- BaSrTiPbO6 (Pmm2): r2SCAN longest Ba–neighbour distance in the first coordination sphere 3.082 Å
- Ni2SeTe, sheet, +1.2% uniaxial strain along a shortest lattice vector: PBEsol avg. NN distance rNN 2.337 Å, geometric thickness (center to center of the outermost atoms) 3.414 Å, minimum first-shell distance around Se 2.287 Å, longest Se–neighbour distance in the first coordination sphere 2.336 Å, in-plane transverse strain -0.466 %
- MgHg2CoO4 (Cm): optB88-vdW DOS within ~0.4 eV of EF 0.434 states/eV per atom, maximum local spin moment 2.386 Bohr magnetons
- GeSi3O8 (Cmmm): LDA electron effective mass m* 0.49 m0
- VMnAs (P4/nmm), +2.25% isotropic strain within the (100) plane: PET-OMat-S (machine-learned potential) average volume per atom 14.5 Å³ per atom [observed: unstrained VMnAs (P4/nmm): volume 14.97 Å³/atom (diffraction)]
- GeZrO4 (P-4m2): PBE average volume per atom 11.0 Å³ per atom [observed: GeZrO4 (I41/a): volume 10.41 Å³/atom (diffraction)]
- Re2MoO9 (P4/mmm), uniaxial strain ε = -2% along [110]: PBE cell length a 3.787 Å, c 11.42 Å, ρ 6.213 g/cm³, avg. NN distance rNN 1.887 Å, minimum first-shell distance around Re 1.871 Å, longest Re–neighbour distance in the first coordination sphere 1.905 Å
- Al3As2Bi (P3m1): PET-MAD-S 1.6 (machine-learned potential) lowest optical phonon frequency at Γ (imaginary shown as negative) 48.34 cm-1
- GaSb (P6_3mc), at the lattice parameters of InSb: PBE (remark: without LO-TO splitting) ω_max(Γ) 162 cm-1 [observed: unstrained GaSb (zinc blende, F-43m): highest zone-centre phonon 225.6 cm⁻¹ (Raman scattering)]
- AlCoO3 (Pm-3m): revPBE DOS within ~0.2 eV of EF 0.666 states/eV per atom, spin polarisation near the Fermi level -63.15 %, maximum local spin moment 0.605 Bohr magnetons
- BiAlPAs (R3m): AM05 DOS within ~0.2 eV of EF 0.288 states/eV per atom
- Sb7As (R3m): MACE-MPA-0 (machine-learned potential) Voigt–Reuss–Hill shear modulus 14.03 GPa, VRH-averaged elastic modulus E 37.27 GPa, elastic constant C11 70.33 GPa, elastic constant C12 24.95 GPa, elastic constant C13 26.92 GPa, elastic constant C33 39.45 GPa
- Ag3Cu3Sn2 (Pmm2), (001) plane strained biaxially by +2%, remaining dimensions unchanged: LDA DOS within ~0.2 eV of EF 0.265 states/eV per atom, direction-averaged in-plane stress σip (positive for tension) 5.104 GPa
- FePO4 (Cmcm), spins alternating (001) planes: LDA+U total magnetic moment per atom 0.00 μB per atom
- La2NiTiO6 (P4/mmm), at the lattice parameters of La2NiHfO6: PBEsol total magnetic moment per atom 0.06 μB per atom
- Pt8GeSi7 (Pm), -0.75% isotropic strain within the (010) plane: PET-OMat-S (machine-learned potential) strain-induced change in total energy 1.045 meV/atom, direction-averaged in-plane stress σip (positive for tension) -1.470 GPa
- H12CuPbN2O6 (P-1): vdW-DF-C09 (remark: doubtful: it includes the strain energy of another functional's geometry) formation enthalpy -0.83 eV atom⁻¹
- CoNiTi2O6 (R3), uniaxial strain ε = +1.2% along [0001]: PBEsol (remark: not the ground state) total magnetic moment per atom 0.50 μB per atom
- TaTi4C5 (R-3m), (0001) plane strained biaxially by +1.5%, remaining dimensions unchanged: PBE DOS within ~0.2 eV of EF 0.215 states/eV per atom
- LaCuAl3 (I4mm): revPBE average volume per atom 20.2 Å³ per atom
- MgSiAs2 (P3m1): MACE-MPA-0 (machine-learned potential) lowest optical phonon frequency at Γ (imaginary shown as negative) 63.38 cm-1
- Ca4FeTaO8 (Cmmm), at the lattice parameters of Sr4FeTaO8: PBEsol maximum local spin moment 2.193 Bohr magnetons
- CuBiO2 (P3m1), under 4 GPa: mBJ computed E_gap 0.99 eV
- KLaSiS4 (P2_1/m), (001) plane strained biaxially by +2.4%, remaining dimensions unchanged: r2SCAN avg. NN distance rNN 2.402 Å, minimum first-shell distance around Si 2.107 Å, longest Si–neighbour distance in the first coordination sphere 2.132 Å